GLLB-SC gives SnB2TiS6 (space group R-3) a calculated band gap of 0.9 eV. LDA predicts that MgHfPdIn intermetallic (space group F-43m) has a calculated band gap of 0.0 eV. HSE06 predicts that hafnium sulfide (Hf2S) (space group P63/mmc) (+2.4% uniaxial strain along [11-20]) has a calculated band gap of 0.0 eV. HSE06 predicts that KPN2 (space group Fd-3m) has a calculated band gap of 3.9 eV. PBEsol predicts that Au3Sn6Bi2Sb (space group C2/m) has a calculated band gap of 0.0 eV. r2SCAN gives lead tin zinc sulfide (PbSn2ZnS4) (space group Cm) a calculated band gap of 1.3 eV. r2SCAN predicts that Ca3SnSe4 (space group Pm-3m) has a calculated band gap of 0.3 eV. evGW@r2SCAN gives copper yttrium telluride (CuYTe2) (space group R3m) a calculated band gap of 0.8 eV. Measurements on CuYTe2 (low-temperature trigonal, P-3m1) find a band gap of 0.6 eV (ceramic). PBEsol predicts that ZnZrTa (space group Cmme) has a calculated band gap of 0.0 eV. HSE06 predicts that Ga4PAs2Sb (space group R3m) has a calculated band gap of 0.4 eV. LDA gives ordered Cd0.5Hg0.5S (space group R3m) a calculated band gap of 0.0 eV. LDA gives Ta2WCO2 (space group Amm2) (on the lattice of Ta2WCN2) a calculated band gap of 0.0 eV. PBEsol+SOC gives YSc2InN4 (space group Cmmm) (+1% biaxial strain in the (001) plane, other dimensions held) a calculated band gap of 0.7 eV. HSE06 gives Mg2BeHgZn2Te6 (space group C2) (+2.25% shear strain between [100] and [010]) a calculated band gap of 2.0 eV. HSE06 predicts that MgCd7SSe7 (space group P3m1) has a calculated band gap of 1.7 eV. LDA gives barium lead magnesium oxide (BaPb2MgO) (space group P4/mmm) a calculated band gap of 0.0 eV. SG4 gives Sb4GaNAs4 (space group I-4) a calculated band gap of 0.0 eV. PBEsol+D3(BJ) gives CdHOBr (space group P63mc) a calculated band gap of 1.5 eV. r2SCAN gives Y4NO3 (space group Pm-3m) a calculated band gap of 0.0 eV. HSE06 gives potassium calcium cadmium telluride (K2CaCd2Te4) (space group C2/m) a calculated band gap of 2.1 eV. HSE06 gives scandium indium sulfide (Sc2In2S) (space group R-3m) a calculated band gap of 0.0 eV. HSE06 predicts that GeSi4C4Sn (space group I-4) (+0.75% uniaxial strain along [001]) has a calculated band gap of 1.7 eV. r2SCAN predicts that WGeSi (space group Fdd2) has a calculated band gap of 0.0 eV. HISS gives barium aluminum oxide (Ba3AlO5) (space group I4/mcm) a calculated band gap of 0.0 eV.